Simulation summary

| compound | symmetry | theory | V/N [Å³ per atom] | experiment |
|---|---|---|---|---|
| MoReS₂Te₂ | P6̄m2 | PBE+D3(BJ) | 19.7 | - |
| ilmenite silver antimonate | R3̄ | MACE-MPA-0 (machine-learned potential) | 14.3 | AgSbO3 (Fd-3m): volume = 13.44 Å³/atom (298 K, diffraction) |
| Ga₃PAs₂ | P3m1 | PET-OMat-S (machine-learned potential) | 22.8 | - |
| BaSiSO₆ | F4̄3m | LDA | 10.5 | - |